* In₂ScGaO₆ (space group R3, #146), uniaxial strain ε = -0.8% along [112̄0]: PET-OMat-S (machine-learned potential) volume 12.0 A^3/atom
* Au₂InAs (space group Pmn2₁, #31): DFT (LDA) volume 19.4 A^3/atom
* PdPt₃Ge₄ (space group Pm, #6): PET-OMat-S (machine-learned potential) volume 16.8 A^3/atom
* GaAlNAs (space group P3m1, #156): DFT-PBE volume 17.2 A^3/atom
* Na5VO5 (space group C2/c): PBE+U volume 13.6 A^3/atom
* TiNbCl₆ (space group Fm3̄m, #225): PET-OMAD-S (machine-learned potential) volume 27.1 A^3/atom
* ordered LuIn₀.₅Ga₀.₅Se₃ (space group P6̄m2, #187), at 3 GPa: PET-OMAD-S+D3(BJ) (machine-learned potential) volume 24.4 A^3/atom
* Ti₄NbN₅ (space group C2/m, #12), (010) in-plane biaxial strain of +1%: GFN1-xTB (tight binding) volume 8.7 A^3/atom
* Pt3PdSi4 (space group Pm): SevenNet-0 (machine-learned potential) volume 15.3 A^3/atom
* IrPdGe (space group P4/nmm, #129): DFT-PBE volume 16.1 A^3/atom
* Cs₂MnTe₂ (space group Ibam, #72), uniaxial strain ε = -3% along [010]: DFT-r2SCAN volume 44.1 A^3/atom [experimental value: unstrained Cs2MnTe2 (Ibam): volume = 43.20 Å³/atom (diffraction)]
* NaTi₂O₃ (space group P3̄m1, #164), uniaxial strain ε = -2.4% along [112̄0]: MACE-MPA-0 (machine-learned potential) volume 10.4 A^3/atom
* Sr₂ZrGeO₆ (space group Fm3̄m, #225): MACE-MPA-0 (machine-learned potential) volume 12.9 A^3/atom
* TaCo₂Al (space group P4/mmm, #123): DFT-PBE volume 12.9 A^3/atom
* VTi3Si4 (space group Pm): DFT (LDA) volume 13.8 A^3/atom
* BaCa2Bi2 (space group P-3m1): DFT-PBE volume 42.4 A^3/atom